Calculated properties

When B82-Zr₂Al in P6₃/mmc, No. 194 is calculated with optB88-vdW//rev-vdW-DF2, the enthalpy of formation is -0.4 eV/atom. When orthorhombic RuI₃ (ruthenium(III) iodide) in Pmmn, No. 59 is calculated with rev-vdW-DF2 (remark: not checked against measurements), the enthalpy of formation (from solid Ru and I₂ gas) is -0.4 eV/atom. When Ti3P-type Nb3Si in P42/n is calculated with rev-vdW-DF2, the enthalpy of formation is -0.4 eV/atom. When hexagonal WAl₅ in P6₃22, No. 182 is calculated with optB88-vdW//rev-vdW-DF2, the enthalpy of formation is -0.2 eV/atom. When rhombohedral Nb₃I₈ (triniobium octaiodide) in R3̄m, No. 166 is calculated with optB88-vdW//rev-vdW-DF2 (remark: not checked against measurements; open d shells are described poorly without a U), the enthalpy of formation (from solid Nb and I₂ gas) is -0.9 eV/atom. We ran optB88-vdW//rev-vdW-DF2 on C14 HfAl₂ in P6₃/mmc, No. 194 and found that its enthalpy of formation is -0.4 eV/atom. We ran RPBE//rev-vdW-DF2 on β-brass (CuZn) (remark: not checked against measurements; has imaginary modes) and found that its enthalpy of formation is -0.1 eV/atom. Experiment gives it a formation enthalpy of -23.9 kJ/mol. When WP2 in Cmc21 is calculated with RPBE//rev-vdW-DF2 (remark: not checked against measurements), the enthalpy of formation (from solid W and black phosphorus) is -0.4 eV/atom. We ran r²SCAN+rVV10//rev-vdW-DF2 on α-WB in I41/amd (remark: not checked against measurements) and found that its enthalpy of formation is -0.4 eV/atom. Experimentally, WB (I41/amd) has a formation enthalpy of -66.1 kJ/mol (tetragonal, 298 K). When monoclinic Pd₅B₂ in C2/c, No. 15 is calculated with rev-vdW-DF2 (remark: not checked against measurements; counts from a falsely ferromagnetic state of an element), the enthalpy of formation is -0.3 eV/atom. When Pd5B2 (C2/c) is measured, the formation enthalpy is -179.3 kJ/mol, or -0.2655 eV/atom (Mn5C2 type). When pyrite-type SiP2 in Pa-3 is calculated with RPBE//rev-vdW-DF2 (remark: not checked against measurements), the enthalpy of formation (from solid Si and black phosphorus) is -0.1 eV/atom. We ran rev-vdW-DF2 on rhombohedral RhF₃ (rhodium trifluoride) in R3̄c, No. 167 (remark: not checked against measurements) and found that its enthalpy of formation is -1.6 eV/atom. In the lab, it shows a formation enthalpy of -143.6 kcal/mol (298 K). We ran optB88-vdW//rev-vdW-DF2 on orthorhombic Zr₂P in Cmmm, No. 65 (remark: not checked against measurements) and found that its enthalpy of formation (from solid Zr and black phosphorus) is -1.1 eV/atom. When tetragonal V₃B₂ in P4/mbm, No. 127 is calculated with RPBE//rev-vdW-DF2 (remark: not checked against measurements), the enthalpy of formation is -0.7 eV/atom. In the lab, V3B2 (P4/mbm) shows a formation enthalpy of -303.76 kJ/mol, or -0.62965 eV/atom (298 K). We ran r²SCAN+rVV10//rev-vdW-DF2 on rhombohedral boron subnitride B₁₃N₂ (remark: not checked against measurements; has imaginary modes) and found that its enthalpy of formation (from α-boron and N₂ gas) is -0.2 eV/atom. We ran RPBE//rev-vdW-DF2 on orthorhombic Ti₇Cl₁₆ in Pnnm, No. 58 (remark: not checked against measurements; open d shells are described poorly without a U) and found that its enthalpy of formation is -1.4 eV/atom.